Crystal; Symmetry; System; Method; Remark; Result; lab value
Ga4Al2As3Sb3; P3m1; -; r2SCAN; -; mean atomic volume 25.9 Å^3/atom; -
C5H12Cl2N4OZn; P-1; pressure: 3 GPa; mTASK; -; calculated band gap Eg 5.75 eV; -
TiNi6Ge; P4/mmm; -; PET-OMat-S (machine-learned potential); without LO-TO splitting; maximum zone-center phonon frequency (no LO-TO splitting) 279 cm⁻¹; -
CrIBr2; C2; spins alternating (001) planes; r2SCAN; doubtful: it includes the strain energy of another functional's geometry; total energy with respect to the ferromagnetically initialized calculation -0.46 meV per Cr atom; -
C8H18N2O4; C2/m; -; r2SCAN+D3(BJ); -; largest H–ligand distance in the first coordination shell 1.092 angstrom; -
Mn2O3; R-3; -2% isotropic strain within the (0001) plane; LDA; -; net spin moment 1.60 Bohr magnetons per atom; -
CoPtNi2Si4; I4mm; -; r2SCAN+rVV10+SOC; -; mean density of states in a window of roughly ±0.2 eV centred on EF 0.289 states/eV per atom; -
Ga2Al5P7; R3m; -; PBEsol; -; mean atomic volume 20.4 Å^3/atom; -
PbSn5Se6; C2/m; -; BEEF-vdW; -; mean atomic volume 29.1 Å^3/atom; -
LiMoPO; Pmma; -1.2% isotropic strain within the (100) plane; vdW-DF2; -; calculated band gap Eg 0.00 eV; -
stannite-type Cu2ZnGeSe4; -; +3% strain along the [110] axis, no transverse cell relaxation; r2SCAN; -; calculated band gap Eg 0.00 eV; unstrained Cu2ZnGeSe4 (I-4): band gap 1.38 eV (powder, diffuse reflectance)
CsCl-type CoSi; Pm-3m; -; OFR2; -; mean atomic volume 10.4 Å^3/atom; -
L12 Pt3Al; -; +2% biaxial strain parallel to (111), zero out-of-plane strain; HSE06; -; calculated band gap Eg 0.00 eV; -
AlB2-type CrB2; P6/mmm; -1% isotropic strain within the (0001) plane; HSEsol; -; net spin moment 0.74 Bohr magnetons per atom; -
Ca2CuO3; Immm; pressure: 20 GPa; WC; -; calculated band gap Eg 0.00 eV; Ca2CuO3 (Immm) at ambient pressure: band gap 1.7 eV (electron spectroscopy)
Mo2CrNiN; P4/mmm; -; LDA; -; mean density of states in a window of roughly ±0.2 eV centred on EF 1.054 states/eV per atom; -
SnS2; P21/c; -2% isotropic strain within the (100) plane; HSE06+D3; -; "calculated minimum direct band gap 3.062 eV; strain-induced change in total energy 2.792 meV per atom; half-trace of the in-plane stress tensor (compression negative) -0.722 GPa"; unstrained SnS2 (CdI2 type, P-3m1): smallest direct gap 2.88 eV (single crystal, forbidden direct transitions, optical absorption)
Mg4CdZnS6; P2/m; pressure: 8 GPa; HSE06; -; "calculated minimum direct band gap 2.903 eV; mh* (harmonic average over directions) 0.700 m_0"; -
Pb2NbTaO6; P4/mmm; -; r2SCAN-L; -; mean atomic volume 13.5 Å^3/atom; -
Ba2YAgO4; P4/mmm; -; HSE06; -; "cell length a 4.326 angstrom; c-axis length 8.597 angstrom; theoretical density 5.527 g/cc; mean NN distance 2.275 angstrom; shortest O nearest-neighbour distance 2.006 angstrom; largest O–ligand distance in the first coordination shell 2.163 angstrom"; -
InAl7P2As6; Pm; -; PET-OMAD-S (machine-learned potential); -; elastic-constant Debye temperature TD 360.6 K; -
Pd6NiAu; P4/mmm; without spin polarization; WC; doubtful: it includes the strain energy of another functional's geometry; energy with respect to the ferromagnetically initialized state 75.44 meV per Ni atom; -
Ru2Cu7Al3; I-4m2; +3% biaxial strain in the (001) plane; r2SCAN; -; "cell length a 3.796 angstrom; c-axis length 20.91 angstrom; theoretical density 8.024 g/cc; mean NN distance 2.539 angstrom; shortest Cu nearest-neighbour distance 2.502 angstrom; largest Cu–ligand distance in the first coordination shell 2.686 angstrom"; -
CaZrSiGeO7; P1; -2.4% biaxial strain parallel to (001), zero out-of-plane strain; SG4; -; calculated band gap Eg 4.75 eV; -
orthorhombic SiS2; -; under uniaxial strain of +1% in the [001] direction; HSE06+D3; doubtful: two programs disagree under rev-vdW-DF2; b-axis lattice constant 10.14 angstrom; SiS2 (Ibam): b = 9.545 Å (structure determination, on the paper's own axes)
TiSnPt2S8; C2/m; +1.6% uniaxial strain along [001]; GFN1-xTB (tight binding); doubtful; electron effective mass 1.75 m_0; -
Ba2CaTaSe6; C2/m; -; OFR2; -; mean density of states in a window of roughly ±0.2 eV centred on EF 0.514 states/eV per atom; -
BeCaO2; I-42d; +1.5% biaxial strain in the (001) plane, other dimensions held; r2SCAN; -; calculated band gap Eg 5.29 eV; -
W2MnPtNi2; P4mm; -; PET-OMat-S (machine-learned potential); not the ground state; "G_Hill 68.90 GPa; Young's modulus (Voigt–Reuss–Hill average) 153.1 GPa; C11 254.7 GPa; C12 -16.59 GPa; C13 8.48 GPa; C33 111.9 GPa"; -
CsBe2I5; C2; -; PBEsol; doubtful; mh* (harmonic average over directions) 0.805 m_0; -
KAgHgS2; P1; -; vdW-DF-C09; doubtful: it includes the strain energy of another functional's geometry; formation energy -0.63 eV/atom; -
La3Ni2N6; I4/mmm; pressure: 1.5 GPa; r2SCAN; -; volumetric strain -0.888 %; -